Calculated properties

compound  symmetry  case  theory  atomic volume [Å^3/atom]  measured
tetragonal LaCuGa3 intermetallic  I-4m2  -  PBE+D3  19.0  LaCuGa3 (I4mm): volume = 19.17 Å³/atom (293 K, diffraction)
PdCo2Si6  P-3m1  -  GGA-PBEsol  13.5  -
monoclinic Al3As8B5  Pm  -  GGA-PBE  17.3  -
Pb7S4Se3  R-3m  R-3m order with 14% unlike pairs  PET-OMat-S (machine-learned potential)  28.3  -